Computed values

Q: What does N12 give for Ge1 O8 Zn6 in No. 225 (at 6 gigapascals)?
A: The density of states within about 0.4 eV of the Fermi level is 0.193 states/eV per atom.

Q: What does GGA-PBEsol give for wurtzite CdTe in P63mc (+0.8% biaxial strain in the (10-10) plane)?
A: The volume is 34 Å³ per atom.
Experiment gives unstrained CdTe (F-43m) a volume of 34.01 Å³/atom (diffraction).

Q: What does r²SCAN give for CaPdSn2 in Cmcm (at 2 GPa)?
A: The volume is 23 Å³ per atom.

Q: What does r²SCAN give for Ba1 Ga2 Se4 in No. 66?
A: The volume is 29 Å³ per atom.